Simulation summary

CaAuIn<sub>2</sub> intermetallic [Cmcm] | r2SCAN | D<sub>calc</sub> 8.196 g/cm³ | mean nearest-neighbour distance 2.899 angstrom | a 4.577 angstrom | lattice parameter b 10.83 angstrom | c lattice constant 7.632 angstrom | avg. distance from Au to its 9 NNs 2.972 angstrom; vs measured: a = 4.564, b = 10.748, c = 7.597 Å (single crystal, single-crystal X-ray diffraction, on the paper's own axes)
indium aluminum gallium antimonide In<sub>2</sub>AlGa<sub>3</sub>Sb<sub>6</sub> [P1] | r2SCAN | D<sub>calc</sub> 5.353 g/cm³ | mean nearest-neighbour distance 2.684 angstrom | a 7.682 angstrom | lattice parameter b 7.686 angstrom | c lattice constant 7.692 angstrom | ⟨d<sub>NN</sub>⟩ (Sb site, 4-fold coordination) 2.720 angstrom
In2TeSe [Ima2] | r2SCAN | D<sub>calc</sub> 5.853 g/cm³ | mean nearest-neighbour distance 2.892 angstrom | a 6.988 angstrom | lattice parameter b 8.419 angstrom | c lattice constant 8.413 angstrom | avg. distance from Te to its 2 NNs 2.825 angstrom
Sc4Zr2In2ON [I4/mmm] | r2SCAN | D<sub>calc</sub> 5.814 g/cm³ | mean nearest-neighbour distance 2.395 angstrom | a 6.263 angstrom | c lattice constant 9.055 angstrom | avg. distance from O to its 6 NNs 2.251 angstrom | avg. distance from N to its 6 NNs 2.210 angstrom
Ta<sub>3</sub>Fe<sub>3</sub>Ni<sub>3</sub>Al<sub>2</sub>Ga [Imm2] | r2SCAN | D<sub>calc</sub> 10.63 g/cm³ | mean nearest-neighbour distance 2.567 angstrom | a 4.203 angstrom | lattice parameter b 12.61 angstrom | c lattice constant 5.953 angstrom | avg. distance from Al to its 8 NNs 2.569 angstrom
SrAgSn<sub>3</sub> intermetallic [I4mm] | PBEsol | D<sub>calc</sub> 6.697 g/cm³ | mean nearest-neighbour distance 2.907 angstrom | a 4.933 angstrom | c lattice constant 11.24 angstrom | ⟨d<sub>NN</sub>⟩ (Sr site, 17-fold coordination) 3.758 angstrom
ordered In<sub>0.625</sub>Al<sub>0.375</sub>Sb [R3m] | r2SCAN | D<sub>calc</sub> 5.128 g/cm³ | mean nearest-neighbour distance 2.747 angstrom | a 4.533 angstrom | c lattice constant 88.93 angstrom | ⟨d<sub>NN</sub>⟩ (Sb site, 4-fold coordination) 2.778 angstrom
SrPbCl4 [R-3m], 1 + 1 superlattice | PBEsol | D<sub>calc</sub> 4.384 g/cm³ | mean nearest-neighbour distance 2.990 angstrom | a 4.896 angstrom | c lattice constant 23.90 angstrom | avg. distance from Sr to its 8 NNs 2.995 angstrom | avg. distance from Pb to its 8 NNs 2.994 angstrom
iron(III) selenide [R-3c] | r2SCAN | D<sub>calc</sub> 7.155 g/cm³ | mean nearest-neighbour distance 2.371 angstrom | a 6.163 angstrom | c lattice constant 14.76 angstrom | ⟨d<sub>NN</sub>⟩ (Fe site, 6-fold coordination) 2.379 angstrom
LaMgAsO [P4/nmm] | HSE06 | D<sub>calc</sub> 5.182 g/cm³ | mean nearest-neighbour distance 2.522 angstrom | a 4.201 angstrom | c lattice constant 9.229 angstrom | ⟨d<sub>NN</sub>⟩ (Mg site, 8-fold coordination) 2.810 angstrom
CdZn4Te5 [Imm2] | r2SCAN | D<sub>calc</sub> 5.638 g/cm³ | mean nearest-neighbour distance 2.664 angstrom | a 4.380 angstrom | lattice parameter b 21.95 angstrom | c lattice constant 6.201 angstrom | ⟨d<sub>NN</sub>⟩ (Cd site, 4-fold coordination) 2.813 angstrom
HfMo<sub>2</sub>Si<sub>2</sub>C<sub>5</sub> [P3m1] | r2SCAN | D<sub>calc</sub> 6.550 g/cm³ | mean nearest-neighbour distance 1.960 angstrom | a 3.210 angstrom | c lattice constant 13.82 angstrom | ⟨d<sub>NN</sub>⟩ (Hf site, 4-fold coordination) 2.122 angstrom